Task: estimate the SCAN result for the (110) face of indium gallium nitride InGa2N3 in Cmc21, no. 36 (9.9 Å slab).
Answer: calculated band gap 1.39 eV

Task: estimate the GGA-PBEsol result for a (001) film of GdSb (about 9 Å thick, with Lu for the outermost Gd).
Answer: maximum site-projected spin moment 7.139 μ_B

Q: What does LDA give for ordered Ga0.5Al0.5Sb in R3m, no. 160?
A: The calculated minimum vertical band gap is 0.306 eV.

Task: estimate the GGA-PBE result for a thin (001)-oriented layer of AuCuFe2Bi2 intermetallic (thickness ≈ 8 Å, Sb substituted for the outermost Bi).
Answer: N(E) within ~0.2 eV of EF 1.096 states/eV per atom, spin polarization P close to the Fermi level -72.93 % and maximum site-projected spin moment 2.834 μ_B

Q: What does PBEsol+D3 give for Hg replacing Sb (Hg_Sb) in a sheet of BiSbTe3 (sublattice concentration 1/4) (remark: doubtful)?
A: The work function φ is 5.04 eV.

Task: estimate the GGA-PBEsol result for Ge replacing Ga (Ge_Ga) in Cr3Ga intermetallic in Pm-3n, no. 223 (sublattice concentration 1/8).
Answer: N(E) within ~0.4 eV of EF 0.667 states/eV per atom

Task: estimate the GGA-PBEsol result for the (0001) surface of hexagonal diamond Si in P63/mmc (15.9 Å film, hydrogen-capped).
Answer: electron affinity (EA) 3.69 eV

Q: What does GGA-PBEsol give for a (11-20)-oriented hexagonal delafossite CuO2Sc surface (4.8 Å slab)?
A: The avg. NN distance rNN is 1.865 Å, the film thickness t from the outermost nuclear positions is 3.067 Å and the minimum distance between any two atoms is 1.809 Å.

Q: What does MACE-MPA-0 (machine-learned potential) give for Li substituting for Zn in Mg3ZnO4 in Pm-3m (1 in 4)?
A: The ΔE_sub is -0.84 eV.

Q: What does r²SCAN give for the (11-20) surface of GaAl2P3 in P3m1 (9.7 Å film)?
A: The electron affinity (EA) is 4.49 eV.

Q: What does LAK give for a (11-20)-oriented AsB2Sb surface in P3m1, no. 156 (3.6 Å slab)?
A: The electron affinity (EA) is 4.17 eV.

Task: estimate the SevenNet-l3i5+D3(BJ) (machine-learned potential) result for GeLaO8SiTa in I-4m2, no. 119.
Answer: average volume per atom 12.3 Å3/atom

Measurements on NbSi2 (P6222) find a work function of 4.18 eV (298 K).
Q: What does revPBE give for the (0001) surface of C40 NbSi2 in P6222 (8.8 Å film)?
A: The work function φ is 3.85 eV.

Task: estimate the SevenNet-l3i5 (machine-learned potential) result for a (100)-oriented ordered Cd0.5Zn0.5O surface in Pmn21, no. 31 (10.2 Å slab).
Answer: surface energy σ 0.67 J m-2

Task: estimate the PBE+D3(BJ) result for TlAg3 intermetallic in Fm-3m, no. 225.
Answer: ΔHf 0.12 eV atom⁻¹

Q: What does GGA-PBEsol give for a (110)-oriented CsCl-type MoTa surface (18.1 Å slab)?
A: The N(E) within ~0.2 eV of EF is 0.765 states/eV per atom.

Q: What does GGA-PBE give for a (10-10) film of Ti2O (about 10 Å thick, with Co for the outermost Ti)?
A: The N(E) within ~0.2 eV of EF is 0.382 states/eV per atom, the spin polarization P close to the Fermi level is -21.78 % and the maximum site-projected spin moment is 1.075 μ_B.

Q: What does rev-vdW-DF2 give for a two-dimensional (2D) nanosheet of BrOTi in Pmmn, no. 59 (1 ML)?
A: The work function φ is 5.07 eV.

Task: estimate the GGA-PBEsol result for a thin (111)-oriented layer of lutetium hydride LuH2 (thickness ≈ 14 Å, I substituted for the outermost H).
Answer: N(E) within ~0.2 eV of EF 0.151 states/eV per atom

Q: What does r²SCAN give for a (110)-oriented CaClPSr surface in P4/mmm, no. 123 (6.1 Å slab)?
A: The avg. NN distance rNN is 2.879 Å, the film thickness t from the outermost nuclear positions is 3.334 Å and the minimum distance between any two atoms is 2.879 Å.

Q: What does GGA-PBEsol give for ordered Ti0.5Zr0.5O2 in P21/c, no. 14?
A: The mean bond length at the Ti site for 6-fold coordination is 1.973 Å.

Experimentally, SSeSn (alloy, P-3m1) has a band gap of 1.59 eV (nanostructure, diffuse reflectance).
Q: What does HSEsol give for a two-dimensional (2D) nanosheet of SSeSn in P3m1, no. 156 (1 ML)?
A: The calculated band gap is 1.58 eV.

Q: What does r²SCAN give for AlWRu intermetallic in P3m1, no. 156?
A: The unit-cell parameter a is 2.808 Å and the c-axis lattice parameter is 6.492 Å.

Q: What does GGA-PBEsol give for the (100) surface of orthorhombic OsB2 in Pmmn (8.6 Å film)?
A: The work function φ is 5.18 eV.